First-principles data

monoclinic Zr₂K₂O₅ [C2/m, #12] was studied in PBEsol, where its volume equals 18.0 Å³/atom. When Zr2K2O5 (Pnna) is measured, the volume is 15.36 Å³/atom (diffraction).